DFT results

fcc Ir (space group Fm-3m) | LDA | V/N: 13.9 A^3/atom; vs lab value: volume 14.15 Å³/atom (diffraction)
B2 RuAl (110) surface, 8.4 Å thick film | LDA | mean nearest-neighbor separation: 2.547 Å | film thickness measured between the outermost atomic centers: 6.276 Å | minimum interatomic distance: 2.541 Å
cubic gallium monophosphide (110) surface, 5.8 Å thick film | LAK (remark: doubtful: it includes the strain energy of another functional's geometry) | surface energy γ: 0.97 J/m2; vs lab value: surface energy 1.5 J/m² (single crystal, (110) face, indentation bend fracture)
CdHf (110) surface (space group P4/nmm), 4.3 Å thick film | r2SCAN+D3(BJ) | surface energy γ: 1.65 J/m2
CaSrSi (010) surface (space group Pnma), 9.8 Å thick film | PBEsol | surface energy γ: 0.79 J/m2
NiN2O6 (space group Pa-3), neutral V_O center, 36-atom cell, chemical potentials of the pure elements | PBE | E_form: 1.22 eV
Al3Pt2 (space group P-3m1), with -0.8% equibiaxial strain applied parallel to (0001) | RPBE | N(E) within ~0.4 eV of EF: 0.185 states/eV per atom
ordered Ga0.4Al0.6P0.6As0.4 (100) surface (space group Imm2), 4.0 Å thick film | LDA (remark: doubtful: it includes the strain energy of another functional's geometry) | surface energy γ: 0.79 J/m2
Hf3S4Se2 (space group Cm) | PBEsol | computed electronic band gap: 0.55 eV
ordered W0.5Mo0.5Si2 (space group Cmmm) | PET-OMat-S (machine-learned potential) (remark: without LO-TO splitting) | top zone-centre optical mode: 427 cm^-1
MnCdTe2 (11-20) surface (space group P3m1), 4.5 Å thick film | PBE (remark: not the ground state) | electron affinity χ: 4.00 eV
Al3Ga3As3SbP2 (space group P31m) | PBEsol0 | computed electronic band gap: 2.53 eV
ordered HfSnSe1.5S2.5 (space group Cm) | PET-OMAD-S+D3(BJ) (machine-learned potential) | formation energy: -1.00 eV/atom
TaSi3C4 (space group P3m1) | PBEsol (remark: without LO-TO splitting) | top zone-centre optical mode: 836 cm^-1
Re2Nb3Sc (space group Cm), Zr_Sc center, 1-in-6 replacement | r2SCAN (remark: doubtful: it includes the strain energy of another functional's geometry) | ΔE_sub: -0.17 eV
CuLiS (space group P63/mmc) | r2SCAN | cell length a: 3.852 Å | unit cell dimension c: 6.899 Å | ρ_calc: 3.841 g/cm³ | mean nearest-neighbor separation: 2.421 Å | minimum interatomic distance: 2.224 Å
ScInN2 (space group R-3m), (10-10) surface, 5.6 Å film | r2SCAN (remark: doubtful: it includes the strain energy of another functional's geometry) | surface energy γ: 2.76 J/m2
anti-ThCr2Si2-type BiLa2O2, neutral O_i center, 25-atom simulation cell | SCAN | N(E) within ~0.4 eV of EF: 0.129 states/eV per atom
CuCo (10-10) surface (space group P-3m1), 8.7 Å thick film | MEAM (force field) | surface energy γ: 1.59 J/m2
cubic cobalt monogermanide (001) surface, 6.9 Å thick film | r2SCAN | net spin moment: 0.43 μB/atom
MoNi6Si6 (10-11) surface (space group P6/mmm), 3.7 Å thick film | MACE-MPA-0 (machine-learned potential) | surface energy γ: 1.76 J/m2
Ge3SSeTe (space group Cm), neutral Te_i center, referenced to the elemental phases, 24 atoms per supercell, biaxial ε∥ = -1.5% in (11-20) | PBE | E_form: 2.24 eV
alpha-quartz germanium(IV) oxide (0001) surface, 5.7 Å thick film | SCAN | electron affinity χ: 5.93 eV
rock-salt burnt lime (110) surface, 13.7 Å thick film | PET-MAD-S 1.6 (machine-learned potential) | surface energy γ: 1.70 J/m2; vs lab value: CaO (Fm-3m): mean surface energy 1.3 J/m²
Sn4PbTe5 (space group I4/mmm), neutral V_Sn center (site 2 of 2), 30-atom cell, chemical potentials of the pure elements | PBE | E_form: 1.48 eV
ordered In0.5Ga0.375Al0.125N (space group Cm), neutral V_N center (site 2 of 8), 32-atom cell, chemical potentials of the pure elements | PBEsol | E_form: 1.27 eV
ordered CuIn0.5Ga0.5O2 (10-10) surface (space group P-3m1), 5.4 Å thick film | rSCAN | E_vac − E_VBM: 5.23 eV
CdGeHf2Cl12 (space group R-3m) | rev-vdW-DF2 | ρ_calc: 2.896 g/cm³ | mean nearest-neighbor separation: 2.486 Å | cell length a: 12.01 Å | unit cell dimension c: 13.33 Å | average distance d_avg from Cd to the 6 nearest atoms: 2.673 Å | average distance d_avg from Ge to the 6 nearest atoms: 2.702 Å
Pb4SO3 (space group Pm) | PBE | orientationally averaged effective hole mass (harmonic average): 1.403 m_e
Nb2CN (space group P-3m1), neutral B_i center, 48-atom cell, chemical potentials of the pure elements | SCAN (remark: doubtful: it includes the strain energy of another functional's geometry) | E_form: 3.01 eV
ZnMgGeO4 (space group Imma) | PBE | mean high-frequency relative permittivity: 4.009 | mean long-wavelength refractive index: 2.002
Al3Ni2Ti (space group P-3m1), neutral V_Al center (next to 6 Al and 6 Ni), 24-atom simulation cell | RPBE | N(E) within ~0.4 eV of EF: 0.761 states/eV per atom